Calculated properties

optB86b-vdW predicts that Ru2Rh3NiAl6 (space group Pmmm) has an electronic density of states near the Fermi level (within about 0.4 eV) of 0.319 states/eV per atom.
MACE-MPA-0 (machine-learned potential) predicts that monoclinic MoSi6W2 (space group No. 12) has a volume of 14 Å^3/atom.
PBE gives orthorhombic AuIrNi2 (space group No. 47) an electronic density of states near the Fermi level (within about 0.2 eV) of 1.398 states/eV per atom, an avg. Fermi velocity v_F of 2.200 10⁵ m/s, a spin polarization near E_F of -8.06 % and a maximum site-projected spin moment of 0.428 μB.
PBE gives As-site Sn (SnAs) (site 4 of 4) in rhombohedral Al3As4In (space group No. 160) (Sn doping level: 25%) (remark: doubtful) a net spin magnetisation per cell of 0.304 μB and a maximum site-projected spin moment of 0.110 μB.
PW91 gives O-site N (NO) (site 2 of 5) in monoclinic HfO5W (space group No. 6) (N doping level: 10%) (remark: doubtful) an electronic density of states near the Fermi level (within about 0.4 eV) of 0.332 states/eV per atom.
LDA predicts that a (010)-oriented surface of monoclinic GeN4Si2 (space group No. 11) (thickness t = 7.4 Å) has a computed smallest direct gap of 1.032 eV.
r2SCAN predicts that a film, in (100) orientation, of GeNi2Si (approximately 9 Å thick, with Ti on the outermost Ge sites) has an electron work function of 3.7 eV.
PBE predicts that MgZnCdO3 (space group Cm) has a crystallographic density D_x of 5.049 g/cm^3, a mean distance to the closest neighbouring atom of 2.028 Å, a lattice constant a of 12.47 Å, a b of 3.401 Å, a unit-cell parameter c of 7.995 Å and a β (conventional cell) of 103.9 °.
In experiments on SSeSn (alloy, P-3m1), the band gap is 1.59 eV (nanostructure, diffuse reflectance). HSE06@PBE predicts that a neutral Se-on-Sn antisite (SeSn) (next to 6 Se) in trigonal SSeSn (space group No. 156) (36 atoms/cell) has a computed largest E_g near the Fermi energy of 1.274 eV and a computed occupied-unoccupied gap of 1.274 eV.
PBEsol predicts that cubic CGe3Si4 (space group No. 215) has an electronic density of states near the Fermi level (within about 0.4 eV) of 0.111 states/eV per atom and an E_mix (ref. SiGe and SiC, both F-43m) of 259.5 meV atom⁻¹.
BLYP+D3 predicts that O-site N (NO) in normal spinel O4SnZn2 (space group No. 227) (N doping level: 6.25%) has a net spin magnetisation per cell of 1 μB and a maximum site-projected spin moment of 0.558 μB.
r2SCAN+rVV10 gives a (11-20)-oriented surface of trigonal C4MoSi3 (space group No. 156) (thickness t = 7.7 Å) (remark: doubtful: it includes the strain energy of another functional's geometry) an E_surf of 2.7 J/m2.
PBE predicts that a neutral Hf-on-Pt antisite (HfPt) in a sheet of HfPtS6Zr (36 atoms/cell) has an ionization potential (IP) of 6.3 eV.
PBE predicts that Sc substituting for Sr in Sr2TiRuO6 (space group P4/mmm) (1 in 8) has a lattice constant a of 5.561 Å, a unit-cell parameter c of 3.924 Å, a mean distance between the dopant and its 12 nearest neighbours of 2.667 Å and a change in cell volume per atom of -0.978 %.
PBEsol predicts that rhombohedral Hg2Li4NiSn (space group No. 160) has an electronic density of states near the Fermi level (within about 0.4 eV) of 0.354 states/eV per atom.
PBEsol predicts that a neutral Ta vacancy (site 3 of 3) in ZrTa2C3 (space group P2/m) (24-atom cell, from the pure elements) has an E_f of 6.3 eV.
r2SCAN gives a neutral missing C atom (VC) in hexagonal CRe2 (space group No. 194) (24 atoms/cell) an electronic density of states near the Fermi level (within about 0.4 eV) of 0.351 states/eV per atom.
LAK gives Br substituting for Cl (4-fold site) in Rb3Cr2Cl9 (space group P63/mmc) (1 in 18) a net spin magnetisation per cell of 12 μB and a maximum site-projected spin moment of 2.922 μB.
PBEsol predicts that a (11-20)-oriented surface of trigonal Al2AsP (space group No. 156) (thickness t = 4.0 Å) (remark: doubtful: it includes the strain energy of another functional's geometry) has an E_surf of 0.7 J/m2.
PBE predicts that the (100) surface of Ti2NbN3 (space group C2/m) (6.5 Å film) has an E_surf of 1.2 J/m2.
PBE+D3(BJ) gives InAlGa2O6 (space group Cm) a m_h* (harmonic average over directions) of 3.056 m_e.
vdW-DF predicts that an ultrathin sheet of Ga2STe (remark: doubtful) has an electron affinity of 4.1 eV.
PBEsol gives tetragonal HfO8Si2Th (space group No. 119) a computed largest E_g near the Fermi energy of 4.688 eV and a computed occupied-unoccupied gap of 4.688 eV.
PBEsol predicts that an ultrathin sheet of S4Se2W3 (remark: doubtful) has an ionization potential (IP) of 5.8 eV.
PBEsol predicts that a (110) film of W (about 13 Å thick, with Co for the outermost W) has a computed band gap of 0.0 eV.
PBE gives a film, in (110) orientation, of HgNi2Si (thickness ≈ 8 Å, indices referred to the ordered cell, Zn substituted for the outermost Hg) a mean distance to the closest neighbouring atom of 2.410 Å, a thickness excluding van der Waals radii of 5.999 Å and a first-neighbor distance from a substitutional site to the film's host atoms of 2.733 Å.
PBE+D3(BJ) gives an ultrathin sheet of Cl6Mg2Zn an ionization potential (IP) of 7.9 eV.
When Co0.75Mn0.25 (alloy, Fm-3m) is measured, the saturation moment per atom is 0.5 μB (magnetisation). PBE gives cubic Co3Mn (space group No. 221) (remark: doubtful: the run may have ended in a false, metastable or unconverged electronic or spin state) a magnetic moment of 0.0 Bohr magnetons per atom.
PBEsol predicts that Li3In2CoO6 (space group C2/m) has a volume of 10 Å^3/atom.
PBEsol gives a film, in (100) orientation, of Al2Cu (around 9 Å in thickness) an electron work function of 4.1 eV.
PBE gives InGaN2 (space group Pmn21) a volume of 14 Å^3/atom.
rSCAN gives a (11-20)-oriented surface of rhombohedral As2CdSn (space group No. 166) (thickness t = 7.9 Å) an electron work function of 4.8 eV.